DFT results

formula  space group  method  result  observed
SrV4O9  P4/n  r2SCAN+U  bulk modulus B 55 GPa  -
SnIn  P6/mmm  r2SCAN+rVV10  V/N 26.5 Å^3/atom  -
Be4BO4N  Cmc21  r²SCAN  bulk modulus B 254 GPa  -
NiB  Pmma  r²SCAN  formation energy 0.04 eV per atom  NiB (Cmcm): formation enthalpy = -46 kJ/mol, or -0.2384 eV/atom (quoted from thermochemical reference data)